{"formula": "CrPd12Sn3", "sg": "P4/mmm", "case": "neutral Sn-on-Pd antisite (site 3 of 5), 32-atom cell", "xc": "DFT-r2SCAN", "avg. 1NN radial relaxation around the defect (+ outward, − inward) [Å]": -0.012, "largest atomic shift in the host crystal [Å]": 0.050}
{"formula": "RbPdF6", "case": "(11-20)-oriented film, about 8 Å thick (on the ordered crystal's own axes), with Cl for the outermost F", "xc": "DFT-HSE06", "remark": "doubtful: the average over energy may be far from the value at the Fermi level itself, and can even change the other way", "electronic density of states near the Fermi level (within about 0.2 eV) [states/eV per atom]": 0.637}
{"formula": "perovskite lanthanum scandate", "case": "sulfur on the oxygen site (4-fold site), 1 in 24", "xc": "r2SCAN+D3(BJ)", "theoretical maximum gap around the Fermi energy [eV]": 4.168, "theoretical gap between the highest occupied and lowest unoccupied levels [eV]": 4.168, "observed": "undoped LaScO3 (Pnma): band gap 6.0 eV (onset of optical conductivity)"}
{"formula": "Sr3CaZn2", "sg": "P4/mmm", "case": "(110) surface, 5.5 Å film", "xc": "DFT-PBEsol", "remark": "doubtful", "electronic density of states near the Fermi level (within about 0.2 eV) [states/eV per atom]": 0.885}
{"formula": "beta-aluminum titanate", "sg": "Cmcm", "case": "chromium on the aluminum site, 12.5% Cr", "xc": "DFT-HSE06", "a-axis length [Å]": 3.618, "unit-cell parameter b [Å]": 9.360, "lattice parameter c [Å]": 9.646, "⟨d⟩ from the doped site to its 6 NNs [Å]": 1.969, "per-atom volume change ΔV/V0 [%]": 1.062}
{"formula": "Co5Ni", "sg": "P-62m", "case": "(10-10) surface, 3.7 Å film", "xc": "DFT-HSE06", "remark": "doubtful: it includes the strain energy of another functional's geometry", "surface energy per unit area [J/m²]": 1.47}
{"formula": "TaNbSn", "sg": "I4mm", "case": "(110) surface, 12.4 Å film", "xc": "r2SCAN+SOC", "theoretical bandgap energy [eV]": 0.00}
{"formula": "La6Rh11PtGa3As9", "sg": "C222", "xc": "DFT-r2SCAN", "a-axis length [Å]": 6.063, "unit-cell parameter b [Å]": 18.05, "lattice parameter c [Å]": 10.18}
{"formula": "Fe4TiSi3", "sg": "P4/mmm", "case": "neutral silicon-on-titanium antisite, 32-atom cell, from the pure elements", "xc": "DFT-PBEsol", "defect formation energy [eV]": 0.82}
{"formula": "TiPdCuIn", "sg": "F-43m", "case": "neutral titanium-on-palladium antisite, 32-atom cell", "xc": "DFT-r2SCAN", "electronic density of states near the Fermi level (within about 0.4 eV) [states/eV per atom]": 0.658}
{"formula": "CaZnSn", "case": "(001)-oriented film, about 8 Å thick (on the ordered crystal's own axes)", "xc": "WC", "vacuum work function [eV]": 2.77}
{"formula": "PdNiIn2", "sg": "Fm-3m", "case": "(110) surface, 9.0 Å film", "xc": "DFT (LDA)", "remark": "doubtful: it includes the strain energy of another functional's geometry", "surface energy per unit area [J/m²]": 1.12}